DFT results

Calculations on rhombohedral K2AgSn3S8 [R3m, No. 160] with HSE yield a theoretical band gap of 0.00 eV.

With r2SCAN+U, we obtain for Li2MnSnCl6 [R3] a theoretical band gap of 3.66 eV.

Calculations on monoclinic C12H16Br2N2Na2O7S2 [C2, No. 5] with HSE yield a theoretical band gap of 4.55 eV.

Calculations on tetragonal silver gallium selenide (AgGaSe2) [P-4m2, No. 115] with HSE yield a theoretical band gap of 0.95 eV. Experimentally, AgGaSe2 (I-42d) has a band gap of 1.83 eV.